{"formula": "Sc3Ni4Ge4", "sg": "Immm", "xc": "r2SCAN", "calculated band gap E_g [eV]": 0.00}
{"formula": "Ag2HgBr4", "sg": "I-4", "xc": "HSEsol", "calculated band gap E_g [eV]": 2.32}
{"formula": "La5Pt2Pb", "sg": "I4/mcm", "xc": "PBE", "calculated band gap E_g [eV]": 0.00}
{"formula": "Rh2Se3", "sg": "Pbcn", "xc": "r²SCAN+rVV10", "calculated band gap E_g [eV]": 0.00}
{"formula": "RbU2O6", "sg": "Pmc21", "xc": "r2SCAN", "calculated band gap E_g [eV]": 0.55}
{"formula": "BaY2ThO6", "sg": "P-3m1", "xc": "HSE06", "calculated band gap E_g [eV]": 4.70}
{"formula": "orthorhombic CsSnBr3", "sg": "Pnma", "xc": "HSE06 with spin-orbit coupling", "calculated band gap E_g [eV]": 0.79}
{"formula": "anti-PbCl2-type Cs2Se", "xc": "HSE06", "calculated band gap E_g [eV]": 2.76}
{"formula": "RbAl(SO4)2", "sg": "P-3", "xc": "r²SCAN+rVV10", "calculated band gap E_g [eV]": 6.83}
{"formula": "Na2BeO2", "sg": "Ibam", "xc": "HSE06", "calculated band gap E_g [eV]": 5.51}
{"formula": "Ti2Ni2GeSi", "sg": "P-4m2", "xc": "r2SCAN", "calculated band gap E_g [eV]": 0.82}
{"formula": "Fr3Bi2Cl9", "sg": "R3m", "xc": "DD-r²SCANH with spin-orbit coupling", "calculated band gap E_g [eV]": 4.63}
{"formula": "RhBi3", "sg": "Im-3", "xc": "PBE", "calculated band gap E_g [eV]": 0.00, "observed": "RhBi3 (NiB3 type, orthorhombic, Pnma): band gap 0 eV (a metal, no gap)"}
{"formula": "CsLi4Cl5", "sg": "P-4m2", "xc": "HSE06", "calculated band gap E_g [eV]": 6.99}
{"formula": "CsPF6", "sg": "R-3m", "xc": "r²SCAN0", "calculated band gap E_g [eV]": 11.37}
{"formula": "Cs2Tl4SbF9", "sg": "P1", "xc": "HSE06", "calculated band gap E_g [eV]": 3.94}
{"formula": "BaCuP7", "sg": "P21", "xc": "HSE06", "calculated band gap E_g [eV]": 2.00}
{"formula": "trigonal K3Na(SeO4)2", "xc": "HSE06", "calculated band gap E_g [eV]": 5.97}
{"formula": "alpha-Sr2VO4", "xc": "r²SCAN+rVV10", "calculated band gap E_g [eV]": 0.00, "observed": "Sr2VO4 (I4/mmm): band gap 0.2 eV (film, optical conductivity)"}
{"formula": "PbCuF3", "sg": "P63", "xc": "HSE06", "calculated band gap E_g [eV]": 2.72}
{"formula": "rock-salt KCl", "sg": "Fm-3m", "xc": "DD-r²SCANH", "calculated band gap E_g [eV]": 8.95, "observed": "band gap 8.7 eV"}
{"formula": "otavite (CdCO3)", "xc": "HSE06", "calculated band gap E_g [eV]": 4.83}
{"formula": "Rb3LaBi2", "sg": "Ibam", "xc": "HSE06", "calculated band gap E_g [eV]": 1.00}
{"formula": "KLiGeF6", "sg": "P63mc", "xc": "HSEsol", "calculated band gap E_g [eV]": 8.88}
{"formula": "PdGa2S4", "sg": "I4/m", "case": "start: r²SCAN", "xc": "GW (G0W0 from r²SCAN)", "calculated band gap E_g [eV]": 2.99}
{"formula": "Eu2Pd5AuH", "sg": "Amm2", "xc": "r2SCAN", "calculated band gap E_g [eV]": 0.00}
{"formula": "CaNiPt3O8", "sg": "R-3m", "xc": "r²SCAN+U", "calculated band gap E_g [eV]": 2.24}
{"formula": "SrGe4N6", "sg": "Cm", "xc": "r2SCAN", "calculated band gap E_g [eV]": 2.88}
{"formula": "CsCl-type CsAu", "sg": "Pm-3m", "xc": "PBE0", "calculated band gap E_g [eV]": 1.84, "observed": "band gap 2.5 eV"}
{"formula": "Sr3Bi2Te3", "sg": "Pmm2", "xc": "r2SCAN", "calculated band gap E_g [eV]": 0.00}
{"formula": "RbBaF3", "sg": "R-3", "xc": "r2SCAN", "calculated band gap E_g [eV]": 6.39}
{"formula": "NiMn4O8", "sg": "R-3m", "xc": "r²SCAN+rVV10", "calculated band gap E_g [eV]": 0.42}